Calculated properties

Fe5NiSi2 [P-4m2]
functional: PBEsol+DMFT
long-time d-shell moment in the paramagnet (maximum over sites): 2.298 μ_B
maximum short-time (τ = 0) d-shell moment: 2.577 μ_B

monoclinic Al₆NP₃As₂ [Pm, No. 6]
functional: MACE-MPA-0+D3(BJ) (machine-learned potential)
Θ_D (elastic): 433.5 K

orthorhombic LaYbSe₂S [Cmc2₁, No. 36], +0.75% strain applied along the [010] axis
functional: HSE06
atomic volume: 25.8 Å³ per atom

Ga3N2P [Cmc21]
functional: HSE12s
calculated lowest direct bandgap: 3.054 eV

monoclinic RuCo₂Pt₄Ni [P2/m, No. 10]
functional: PBEsol
atomic volume: 13.3 Å³ per atom

tetragonal Ru₂PtNiAl₄ [P4mm, No. 99]
functional: mTASK
mean density of states in a window of roughly ±0.2 eV centred on E_F: 0.336 states/eV per atom

rhombohedral PbB₂HfO₆ [R3̄, No. 148]
functional: LAK
ΔE_f: -2.87 eV per atom

CsScMnI6 [P312]
functional: LDA
maximum local spin moment: 4.214 μ_B

tetragonal HfPtO₄ [I4₁md, No. 109]
functional: MS-PBEl
remark: doubtful: it includes the strain energy of another functional's geometry
ΔE_f: -1.88 eV per atom

wurtz-stannite MgCu₂SiSe₄, -0.5% strain applied along the [010] axis
functional: r²SCAN
atomic volume: 21.9 Å³ per atom
observed: unstrained MgCu2SiSe4 (Pmn21): volume = 21.98 Å³/atom (293 K, diffraction)

C10H4F3NO2S [P21/c], at 4 GPa
functional: DD-r2SCANH
calculated lowest direct bandgap: 4.903 eV

orthorhombic ZrRu₃N₄ [Cmmm, No. 65], at 6 GPa
functional: r²SCAN
mean density of states in a window of roughly ±0.2 eV centred on E_F: 0.846 states/eV per atom

rhombohedral CsRb₂Ag₃As₂ [R3̄m, No. 166], -4.5% biaxial strain parallel to (0001), zero out-of-plane strain
functional: PBEsol
electron band mass: 0.19 m₀

W2Co2NiRh [C2]
functional: r²SCAN
mean density of states in a window of roughly ±0.2 eV centred on E_F: 0.951 states/eV per atom

orthorhombic AgTeS₂ [Pmn2₁, No. 31]
functional: PBEsol
frequency of the lowest Γ-point optical mode (negative values denote imaginary frequencies): 34.52 cm⁻¹

NaHSe [P21/m], +1.5% shear strain between [001] and [010]
functional: r²SCAN
calculated lowest direct bandgap: 3.189 eV